Simulation summary

Compound  Symmetry  Theory  Net moment [μB/atom]  experiment
Ca2MnI6  R-3  r2SCAN+U+rVV10  0.00  -
CuCrO4  Imma  r2SCAN+rVV10  0.00  -
CoF2  P42/mnm  r2SCAN+U  0.00  -
rhombohedral LaFeO3  -  r2SCAN+U  0.00  LaFeO3 (orthorhombic perovskite, Pnma): saturation moment per atom = 0.0088 μB (single crystal, in a saturating field, weak ferromagnetic moment of canted antiferromagnet)
Co3Sb4O6F6  R3  r2SCAN+U  0.00  -
EuCd2P2  P-3m1  DFT-r2SCAN  1.40  saturation moment per atom = 1.38 μB (trigonal CaAl2Si2-type, 1.8 K, magnetometry)
Ba4Ru3O10  Cmce  DFT-r2SCAN  0.00  -
6H-Ba3NiRu2O9  -  r2SCAN+U  0.00  -